With DFT-PBEsol, we obtain for TiHfCSi (R3m) a volume of 14.0 Å³ per atom.

With DFT (LDA), we obtain for a freestanding sheet of ZrSe$_2$ (zirconium diselenide) a formation energy of -1.29 eV per atom.

With DFT-PBEsol, we obtain for rutile titanium dioxide (P4$_2$/mnm) ((110) plane strained biaxially by +1.5%) an energy relative to the unstrained cell of 8.511 meV/atom and a mean in-plane stress, positive in tension of 8.497 GPa.

Calculations on WP2 (C2/m) with rVV10 (remark: doubtful: it includes the strain energy of another functional's geometry) yield a formation energy of -0.25 eV per atom.

With HSE06@PBE, we obtain for CH (P-3m1) (+3% shear strain between [11-20] and [1-100]) a computed band gap of 4.72 eV.

Calculations on zinc-blende AlAs (F-43m) with GFN1-xTB (tight binding) yield a volume of 21.7 Å³ per atom. Measurements on it find a volume of 22.67 Å³/atom (diffraction).

With LAK, we obtain for a freestanding sheet of Bi$_5$SbS$_9$ (+1% in-plane biaxial strain) an ionization energy of 6.48 eV.

Calculations on luzonite AlGa$_3$As$_4$ (P$\bar{4}$3m) with HSE06@PBE yield a computed smallest direct gap of 1.544 eV. In experiments on Ga0.75Al0.25As (alloy, F-43m), the band gap is 1.81 eV (film, 300 K, direct, reflectivity).

Calculations on RuCo2Si6 (P-3m1) (at 5 GPa) with PET-OMat-S (machine-learned potential) yield a volume of 13.3 Å³ per atom.

With MACE-MPA-0 (machine-learned potential), we obtain for GaAl6As6Sb (R3m) a formation energy of -0.41 eV per atom.

With rev-vdW-DF2, we obtain for PbHfCSn (P3m1) a density of 9.325 g/cm³, a mean distance to the nearest neighbour of 2.455 Å, a lattice constant a of 3.515 Å, a lattice constant c of 25.79 Å and a mean distance from the Hf site to its first shell of neighbours of 2.131 Å.

With DFT-PBEsol, we obtain for BeGeP$_2$ (I$\bar{4}$2d) (uniaxial strain ε = -1.5% along [001]) a computed smallest direct gap of 0.955 eV.

Calculations on InGaSe$_2$ (P4/mmm) with SevenNet-l3i5 (machine-learned potential) yield a shear modulus (Hill average) of 20.68 GPa, a Young's modulus (Hill average) of 54.07 GPa, an elastic constant C11 of 72.57 GPa, an elastic constant C12 of 39.86 GPa, an elastic constant C13 of 27.26 GPa and an elastic constant C33 of 87.64 GPa.

With DFT (LDA), we obtain for hcp Ir (P63/mmc) a lowest optical phonon at the zone centre (negative if imaginary) of 129.9 cm⁻¹.

Calculations on BaCuVF$_7$ (C2) with PBE+U yield a lattice constant a of 10.92 Å, a lattice constant b of 10.18 Å, a lattice constant c of 5.717 Å and a β of the conventional cell of 119.0 °.

With revPBE, we obtain for CsNaF2 (R-3m) a formation energy of -2.76 eV per atom.

With AM05, we obtain for AgCrS2 (R3m) (spins ferromagnetic) a magnetic moment of 0.75 μB per atom.

Calculations on HfSi2N4 (P21/m) with optB88-vdW yield a volume of 12.4 Å³ per atom.

With rVV10+U, we obtain for ZnTlAlO$_4$ (R3m) (remark: doubtful) a hole mass (harmonic mean over directions) of 2.742 m_e.

Calculations on In6AlAs4Sb3 (Imm2) with r2SCAN+rVV10 yield a computed band gap of 0.22 eV.

With DFT-PBE, we obtain for Sr$_2$FeCoO$_6$ (P4/mmm) a density of states within about 0.2 eV of the Fermi level of 0.346 states/eV per atom, a spin polarisation near the Fermi level of -54.05 % and a largest spin moment on one atom of 2.708 μB.

With optB88-vdW, we obtain for GeSi$_2$N$_4$ (Pm) (uniaxial strain ε = +1% along [010]) a computed band gap of 3.79 eV.

With GFN1-xTB (tight binding), we obtain for GeSi$_5$N$_8$ (R$\bar{3}$m) (pressurized to 9 GPa) a volume of 8.9 Å³ per atom.

With DFT-PBE, we obtain for Ta$_3$NbCo$_8$ (R3m) ((0001) plane strained biaxially by -1.5%) a volume of 12.4 Å³ per atom.

Calculations on GdTaO$_4$ (gadolinium tantalate) (P2/c) with SevenNet-l3i5 (machine-learned potential) yield a volume of 13.0 Å³ per atom. Experimentally, it has a volume of 12.61 Å³/atom (diffraction).

Calculations on AgInO$_2$ (silver indium oxide) (Pmma) with DFT (LDA) (remark: doubtful) yield a density of states within about 0.2 eV of the Fermi level of 0.140 states/eV per atom.

Calculations on AlF3 (Pm-3m) (+1.5% uniaxial strain along [001]) with GW (G₀W₀@LDA) yield a computed band gap of 12.35 eV. Measurements on unstrained AlF3 (R-3c) find a band gap of 11.0 eV (approximate value).

With DFT-PBEsol, we obtain for BaSr$_2$Ti$_3$O$_9$ (P4/mmm) (+1.6% biaxial strain parallel to (001), zero out-of-plane strain) an energy relative to the unstrained cell of 7.773 meV/atom and a mean in-plane stress, positive in tension of 6.490 GPa.

Calculations on Mg$_2$CdZnO$_4$ (P3m1) (ordered P3m1 structure with 30% unlike-atom pairs) with DFT-PBE yield a volume of 13.3 Å³ per atom.

Calculations on WMoIrAg (Pmm2) with RPBE yield a density of states within about 0.2 eV of the Fermi level of 0.680 states/eV per atom and a mean Fermi velocity of 3.969 10⁵ m/s.

With DFT (r2SCAN), we obtain for hcp Y (P63/mmc) (+1.5% uniaxial strain along [11-20]) a lowest optical phonon at the zone centre (negative if imaginary) of 86.42 cm⁻¹.

Calculations on In3GaP2As2 (Cm) (-1.6% biaxial strain in the (010) plane) with DFT-PBE yield a volume of 25.9 Å³ per atom.